Simulation summary

crystal, space group, case, observed, functional, remark, result
ZrTaC2, P-3m1, -, -, r2SCAN, -, elastic modulus C33 533.1 GPa; elastic modulus C44 224.2 GPa; VRH Poisson's ratio 0.205; longitudinal wave velocity of the polycrystalline aggregate 7.371 km s⁻¹; transverse acoustic velocity v_T in polycrystalline form 4.491 km s⁻¹; Debye temperature derived from elastic moduli 644.7 K
TaMoSSe3, P-3m1, at p = 8 GPa, -, r2SCAN+D3(BJ), -, elastic modulus C33 161.4 GPa; elastic modulus C44 28.46 GPa; VRH Poisson's ratio 0.285
Pt6InAl, P4/mmm, -, -, PBEsol, -, elastic modulus C33 321.4 GPa; elastic modulus C44 103.4 GPa; VRH Poisson's ratio 0.345; longitudinal wave velocity of the polycrystalline aggregate 4.423 km s⁻¹; transverse acoustic velocity v_T in polycrystalline form 2.150 km s⁻¹; Debye temperature derived from elastic moduli 290.2 K
Mn6C, P-31m, -, -, PBEsol, -, elastic modulus C33 517.2 GPa; elastic modulus C44 174.2 GPa; VRH Poisson's ratio 0.273; longitudinal wave velocity of the polycrystalline aggregate 7.993 km s⁻¹; transverse acoustic velocity v_T in polycrystalline form 4.465 km s⁻¹; Debye temperature derived from elastic moduli 692.5 K
Ti2Co3Al, R-3m, -, -, r2SCAN, -, elastic modulus C33 343.5 GPa; elastic modulus C44 84.04 GPa; VRH Poisson's ratio 0.275; longitudinal wave velocity of the polycrystalline aggregate 7.200 km s⁻¹; transverse acoustic velocity v_T in polycrystalline form 4.014 km s⁻¹; Debye temperature derived from elastic moduli 571.4 K
Co2Pt2Ni3Al7, P4/mmm, -, -, PBEsol, -, elastic modulus C33 214.4 GPa; elastic modulus C44 117.8 GPa; VRH Poisson's ratio 0.343; longitudinal wave velocity of the polycrystalline aggregate 5.730 km s⁻¹; transverse acoustic velocity v_T in polycrystalline form 2.801 km s⁻¹; Debye temperature derived from elastic moduli 405.6 K
SrCoSb, P63/mmc, -, -, r2SCAN, "doubtful: the run may have ended in a false, metastable or unconverged electronic or spin state", elastic modulus C33 77.84 GPa; elastic modulus C44 28.30 GPa
MgHf2B6, P6/mmm, on the lattice of MgTi2B6, -, PBEsol, -, elastic modulus C33 611.5 GPa; elastic modulus C44 290.7 GPa; VRH Poisson's ratio 0.176; longitudinal wave velocity of the polycrystalline aggregate 8.621 km s⁻¹; transverse acoustic velocity v_T in polycrystalline form 5.404 km s⁻¹; Debye temperature derived from elastic moduli 863.0 K
Ru2CoNiAl4, P4mm, -, -, PBEsol, -, elastic modulus C33 337.7 GPa; elastic modulus C44 124.8 GPa; VRH Poisson's ratio 0.267; longitudinal wave velocity of the polycrystalline aggregate 6.920 km s⁻¹; transverse acoustic velocity v_T in polycrystalline form 3.899 km s⁻¹; Debye temperature derived from elastic moduli 557.9 K
AgGaTe2, I-42d, -, "longitudinal speed of sound = 2.99 km/s, Debye temperature = 182 K (calorimetric, low-temperature heat capacity)", PBEsol, -, elastic modulus C33 63.39 GPa; elastic modulus C44 24.90 GPa; VRH Poisson's ratio 0.336; longitudinal wave velocity of the polycrystalline aggregate 3.519 km s⁻¹; transverse acoustic velocity v_T in polycrystalline form 1.749 km s⁻¹; Debye temperature derived from elastic moduli 188.5 K
SrCaCr2O8, I-4m2, -, -, r2SCAN, -, elastic modulus C33 184.7 GPa; elastic modulus C44 29.63 GPa; VRH Poisson's ratio 0.345; longitudinal wave velocity of the polycrystalline aggregate 5.549 km s⁻¹; transverse acoustic velocity v_T in polycrystalline form 2.701 km s⁻¹; Debye temperature derived from elastic moduli 370.1 K
LiAgAl2Se4, I-4, constrained to the LiAgGa2Se4 lattice, -, HSE06, -, elastic modulus C33 60.13 GPa; elastic modulus C44 27.92 GPa; VRH Poisson's ratio 0.305; longitudinal wave velocity of the polycrystalline aggregate 4.147 km s⁻¹; transverse acoustic velocity v_T in polycrystalline form 2.198 km s⁻¹; Debye temperature derived from elastic moduli 252.6 K
AlPSnS, P3m1, -, -, LDA, -, elastic modulus C33 30.44 GPa; elastic modulus C44 19.82 GPa; VRH Poisson's ratio 0.237
BaWO4, I41/amd, -, -, vdW-DF2, -, elastic modulus C33 121.1 GPa; elastic modulus C44 15.63 GPa; VRH Poisson's ratio 0.385; longitudinal wave velocity of the polycrystalline aggregate 3.710 km s⁻¹; transverse acoustic velocity v_T in polycrystalline form 1.604 km s⁻¹; Debye temperature derived from elastic moduli 197.4 K
HfPtIn5, P4/mmm, -, -, r2SCAN, -, elastic modulus C33 132.0 GPa; elastic modulus C44 17.80 GPa; VRH Poisson's ratio 0.381; longitudinal wave velocity of the polycrystalline aggregate 3.469 km s⁻¹; transverse acoustic velocity v_T in polycrystalline form 1.524 km s⁻¹; Debye temperature derived from elastic moduli 182.5 K
Cd2MgSSe2, P-3m1, -, -, r2SCAN, -, elastic modulus C33 123.6 GPa; elastic modulus C44 37.52 GPa; VRH Poisson's ratio 0.276; longitudinal wave velocity of the polycrystalline aggregate 4.659 km s⁻¹; transverse acoustic velocity v_T in polycrystalline form 2.592 km s⁻¹; Debye temperature derived from elastic moduli 309.9 K
Hf3Ru3GeSi2, P-62m, -, -, PBEsol, -, elastic modulus C33 296.5 GPa; elastic modulus C44 126.4 GPa; VRH Poisson's ratio 0.282; longitudinal wave velocity of the polycrystalline aggregate 5.576 km s⁻¹; transverse acoustic velocity v_T in polycrystalline form 3.071 km s⁻¹; Debye temperature derived from elastic moduli 408.1 K
Hf4MnPd3, P4/mmm, -, -, r2SCAN, -, elastic modulus C33 222.0 GPa; elastic modulus C44 46.95 GPa; VRH Poisson's ratio 0.380; longitudinal wave velocity of the polycrystalline aggregate 4.126 km s⁻¹; transverse acoustic velocity v_T in polycrystalline form 1.813 km s⁻¹; Debye temperature derived from elastic moduli 235.1 K
Ba2PtIrSb2, P-6m2, -, -, r2SCAN, -, elastic modulus C33 81.43 GPa; elastic modulus C44 22.76 GPa; VRH Poisson's ratio 0.335; longitudinal wave velocity of the polycrystalline aggregate 3.459 km s⁻¹; transverse acoustic velocity v_T in polycrystalline form 1.724 km s⁻¹; Debye temperature derived from elastic moduli 186.2 K
Ge3Si3N8, P-6, -, -, GAM, -, elastic modulus C33 463.0 GPa; elastic modulus C44 92.26 GPa; VRH Poisson's ratio 0.269; Vickers hardness predicted by an empirical model 16.31 GPa; longitudinal wave velocity of the polycrystalline aggregate 8.919 km s⁻¹; transverse acoustic velocity v_T in polycrystalline form 5.017 km s⁻¹
Ta5C4N, R-3m, -, -, PBEsol, -, elastic modulus C33 554.3 GPa; elastic modulus C44 244.0 GPa; VRH Poisson's ratio 0.245; longitudinal wave velocity of the polycrystalline aggregate 6.489 km s⁻¹; transverse acoustic velocity v_T in polycrystalline form 3.773 km s⁻¹; Debye temperature derived from elastic moduli 562.7 K
V2GaSi, P63/mmc, -, -, r2SCAN, -, elastic modulus C33 199.1 GPa; elastic modulus C44 128.0 GPa; VRH Poisson's ratio 0.337
NaScSe2, P63/mmc, -, -, PBEsol, -, elastic modulus C33 78.90 GPa; elastic modulus C44 16.81 GPa; VRH Poisson's ratio 0.273; longitudinal wave velocity of the polycrystalline aggregate 4.399 km s⁻¹; transverse acoustic velocity v_T in polycrystalline form 2.460 km s⁻¹; Debye temperature derived from elastic moduli 287.8 K
Ta2V3W, R-3m, -, -, HSE06, -, elastic modulus C33 383.0 GPa; elastic modulus C44 103.3 GPa; VRH Poisson's ratio 0.319; longitudinal wave velocity of the polycrystalline aggregate 5.463 km s⁻¹; transverse acoustic velocity v_T in polycrystalline form 2.814 km s⁻¹; Debye temperature derived from elastic moduli 377.4 K
YPd2Al3, P6/mmm, on the lattice of UPd2Al3, -, r2SCAN, -, elastic modulus C33 244.1 GPa; elastic modulus C44 68.79 GPa; VRH Poisson's ratio 0.255; longitudinal wave velocity of the polycrystalline aggregate 5.896 km s⁻¹; transverse acoustic velocity v_T in polycrystalline form 3.379 km s⁻¹; Debye temperature derived from elastic moduli 429.1 K
Ti2Nb3Ni5, P4/mmm, -, -, r2SCAN, -, elastic modulus C33 270.0 GPa; elastic modulus C44 78.19 GPa; VRH Poisson's ratio 0.374; longitudinal wave velocity of the polycrystalline aggregate 5.702 km s⁻¹; transverse acoustic velocity v_T in polycrystalline form 2.555 km s⁻¹; Debye temperature derived from elastic moduli 357.6 K
Ca2Ni3CuSnSi, P3m1, -, -, r2SCAN, -, elastic modulus C33 98.43 GPa; elastic modulus C44 19.19 GPa; VRH Poisson's ratio 0.283; longitudinal wave velocity of the polycrystalline aggregate 4.833 km s⁻¹; transverse acoustic velocity v_T in polycrystalline form 2.659 km s⁻¹; Debye temperature derived from elastic moduli 333.2 K
TaPt6Sn, P4/mmm, on the lattice of TaPt6Ga, -, PBEsol, -, elastic modulus C33 418.8 GPa; elastic modulus C44 103.9 GPa; VRH Poisson's ratio 0.354; longitudinal wave velocity of the polycrystalline aggregate 4.708 km s⁻¹; transverse acoustic velocity v_T in polycrystalline form 2.238 km s⁻¹; Debye temperature derived from elastic moduli 303.1 K
Ni2PtAl3, P3m1, -, -, r2SCAN, -, elastic modulus C33 341.9 GPa; elastic modulus C44 63.51 GPa; VRH Poisson's ratio 0.313; longitudinal wave velocity of the polycrystalline aggregate 5.527 km s⁻¹; transverse acoustic velocity v_T in polycrystalline form 2.882 km s⁻¹; Debye temperature derived from elastic moduli 404.2 K
Cu4RuAl5, P4/mmm, -, -, PBEsol, -, elastic modulus C33 216.2 GPa; elastic modulus C44 103.7 GPa; VRH Poisson's ratio 0.299; longitudinal wave velocity of the polycrystalline aggregate 6.125 km s⁻¹; transverse acoustic velocity v_T in polycrystalline form 3.277 km s⁻¹; Debye temperature derived from elastic moduli 463.6 K
VMn4Mo5, P4/mmm, -, -, PBEsol, -, elastic modulus C33 400.5 GPa; elastic modulus C44 88.20 GPa; VRH Poisson's ratio 0.359; longitudinal wave velocity of the polycrystalline aggregate 6.433 km s⁻¹; transverse acoustic velocity v_T in polycrystalline form 3.014 km s⁻¹; Debye temperature derived from elastic moduli 428.5 K
HfRh4Ag2Si, P4/mmm, -, -, HSE06, doubtful, elastic modulus C33 248.4 GPa